{"formula": "YFe2Co3", "sg": "P6/mmm", "xc": "PBE", "maximum on-site magnetic moment [μB]": 2.53, "μ_0M_s [T]": 1.23, "magnitude of the spin polarisation P at the Fermi energy [%]": 40, "energy gain of the FM state over the most stable alternative spin configuration [meV per magnetic atom]": 84}
{"formula": "monoclinic Co4Mn11O24", "sg": "Cm, monoclinic", "xc": "r2SCAN+U", "maximum on-site magnetic moment [μB]": 4.12, "μ_0M_s [T]": 0.73, "energy gain of the FM state over the most stable alternative spin configuration [meV per magnetic atom]": -31}
{"formula": "Hf3Zr2FeSb3", "sg": "P-62m", "xc": "r2SCAN+rVV10", "maximum on-site magnetic moment [μB]": 2.17, "μ_0M_s [T]": 0.00, "magnitude of the spin polarisation P at the Fermi energy [%]": 0.0, "energy gain of the FM state over the most stable alternative spin configuration [meV per magnetic atom]": -28.9}
{"formula": "monoclinic NaMn2O4", "sg": "C2/m, monoclinic", "xc": "r2SCAN+U", "maximum on-site magnetic moment [μB]": 3.98, "μ_0M_s [T]": 0.00, "energy gain of the FM state over the most stable alternative spin configuration [meV per magnetic atom]": -13}
{"formula": "monoclinic copper oxyselenite (Cu2O(SeO3))", "sg": "C2/m, monoclinic", "xc": "r2SCAN", "maximum on-site magnetic moment [μB]": 0.62, "μ_0M_s [T]": 0.00, "experiment": "Cu2O(SeO3) (P213): ordered moment 0.61 μB (for Cu, total ordered moment per Cu, two-sublattice ferrimagnetic model, neutron powder diffraction); Cu2O(SeO3) (P213): saturation moment per atom 0.1429 μB (single crystal, 2 K, SQUID magnetometry)"}
{"formula": "rhombohedral AgMn3CrSe5", "sg": "R3m, rhombohedral", "xc": "r2SCAN", "remark": "the magnetic order is undecided", "maximum on-site magnetic moment [μB]": 4.31, "μ_0M_s [T]": 0.45, "magnitude of the spin polarisation P at the Fermi energy [%]": 99, "energy gain of the FM state over the most stable alternative spin configuration [meV per magnetic atom]": -77}
{"formula": "GaMoO3", "sg": "R-3", "xc": "HSE06", "maximum on-site magnetic moment [μB]": 1.45, "μ_0M_s [T]": 0.00}
{"formula": "Sr2InRuO6", "sg": "P21/c", "xc": "r2SCAN", "maximum on-site magnetic moment [μB]": 1.59, "μ_0M_s [T]": 0.00, "energy gain of the FM state over the most stable alternative spin configuration [meV per magnetic atom]": -15}
{"formula": "monoclinic CrAsS", "sg": "P21/c, monoclinic", "xc": "r2SCAN", "maximum on-site magnetic moment [μB]": 2.81, "μ_0M_s [T]": 0.65, "energy gain of the FM state over the most stable alternative spin configuration [meV per magnetic atom]": 26.8}
{"formula": "rhombohedral Tl3W2Cl9", "sg": "R3m, rhombohedral", "xc": "r2SCAN+U", "maximum on-site magnetic moment [μB]": 1.81, "μ_0M_s [T]": 0.00, "energy gain of the FM state over the most stable alternative spin configuration [meV per magnetic atom]": -90}
{"formula": "monoclinic Ag3FeCl6", "sg": "C2/m, monoclinic", "xc": "r2SCAN+rVV10", "maximum on-site magnetic moment [μB]": 3.91, "μ_0M_s [T]": 0.00, "energy gain of the FM state over the most stable alternative spin configuration [meV per magnetic atom]": -23}
{"formula": "CsCr3O8", "sg": "P-3m1", "xc": "r2SCAN", "maximum on-site magnetic moment [μB]": 2.20, "μ_0M_s [T]": 0.00, "energy gain of the FM state over the most stable alternative spin configuration [meV per magnetic atom]": -20}